First-principles data

HSEsol gives CaCr2O5 [P21/m] (on the lattice of SrCr2O5) a largest on-site spin moment of 1.681 μB.

HSE06 gives Na6CrS4 [P63mc] (ferromagnetic configuration) a largest on-site spin moment of 3.535 μB.

HSE06 gives BiV2F9 [P321] a largest on-site spin moment of 1.874 μB.

HISS gives LaMnSbO6 [P312] (-2% biaxial strain in the (0001) plane) a largest on-site spin moment of 2.774 μB.

PBEsol+SOC gives Li14Mn2O9 [P-3] (+2% biaxial strain in the (0001) plane) a largest on-site spin moment of 4.154 μB and a maximum absolute m_orb over all atomic sites of 0.001 μB.

HSE06 predicts that CrPtF6 [P-31c] (with the lattice vectors of CoPtF6) has a largest on-site spin moment of 2.895 μB.

r2SCAN predicts that Cr3Au [Pm-3n] (on the lattice of V3Au) has a largest on-site spin moment of 0.988 μB, a ν_VRH of 0.252, a longitudinal sound speed in the polycrystalline material of 5.247 km s⁻¹, a transverse wave speed c_T in a polycrystalline solid of 3.023 km s⁻¹ and a Θ_D (elastic) of 413.0 K.

HSEsol predicts that Re3VS6Se2 [P3m1] has a largest on-site spin moment of 1.192 μB.

r2SCAN predicts that gallium ferrite [P63/mmc] (up-up-down-down magnetic structure) has a largest on-site spin moment of 4.169 μB and a ΔE vs. the FM-start solution of -0.742 meV per Fe atom. In experiments on FeGaO3 (Pc2_1n, Pna21), the ordered moment is 4.5 μB (for Fe, Fe2 site).

r²SCAN+rVV10 predicts that MgV5O12 [C2] (uniaxial strain ε = +2% along [100]) has a largest on-site spin moment of 2.039 μB.

HSE06 predicts that Ba2FeTaO6 [P4/mmm] (on the lattice of Sr2FeTaO6) has a largest on-site spin moment of 4.232 μB.

PBEsol+SOC gives langasite-type Sr3Fe3Si2NbO14 (parallel magnetic moments) (remark: doubtful: differences from other cells or methods may come from unequal k-meshes, smearings or other settings) a largest on-site spin moment of 3.913 μB. As measured, Sr3Fe3Si2NbO14 (P321) has an ordered moment of 3.87 μB (for Fe, 1.8 K, neutron powder diffraction).

vdW-DF gives RbCoBiCl6 [P312] (ferromagnetic configuration) (remark: doubtful: it relaxed to a cell whose proportions differ from the given one's by over 8%) a largest on-site spin moment of 2.497 μB.

r²SCAN+rVV10 gives NiAg2Mn2O6 [R3] a largest on-site spin moment of 2.838 μB.

WC predicts that Mg3CoO4 [Cmmm] has a largest on-site spin moment of 2.553 μB.

r2SCAN predicts that neptunium trihydride [P-3m1] (+1.2% (0001) biaxial strain) (remark: doubtful: the result may have an error that comes from the set-up or the analysis) has a largest on-site spin moment of 2.967 μB.